Calculated properties

We ran r2SCAN+rVV10 on LaEuSb in I4/mmm and found that its atomic volume is 32.2 A^3/atom. When hexagonal KLiO2 (potassium lithium oxide) in P6_3/mmc is calculated with HSE06, the calculated bandgap is 3.47 eV. We ran r2SCAN on WSe2: monolayer WSe2 with 2 O and 1 H added, and 1 Se removed, structure 0c6724 and found that its energy referenced to the starting point is -3.46 eV. When orthorhombic samarium orthoaluminate in Pnma is calculated with r2SCAN, the atomic volume is 10.4 A^3/atom. Experimentally, SmAlO3 (Pnma) has a volume of 10.46 Å³/atom (diffraction). When Hf3Si5 on Si, 1/3 Al in plane 2, doped to 3 × 10²⁰ cm⁻³ is calculated with r2SCAN, the n-type SBH is 0.199 eV, the EF depth into the slab bands is 0.00 eV and the log10 of the p-type specific contact resistance is -8.42 Ω cm². We ran r2SCAN on SmCuGa3 in I4mm (remark: 4f moments left out) and found that its net spin moment is 0.00 μ_B/atom. When the (001) surface plane of orthorhombic MgZr2As3 (magnesium zirconium arsenide) in Immm is calculated with RPBE, the adsorption energy of atomic hydrogen at the GGA-RPBE level is 0.54 eV, the CO adsorption energy (RPBE) is -0.65 eV and the ΔE_H* − ΔE_CO* from RPBE is 1.19 eV. When the (110) surface plane of orthorhombic Th2PtSnGe2 (thorium platinum tin germanide) in Imm2 is calculated with r2SCAN+rVV10, the surface energy σ is 1.06 J/m2.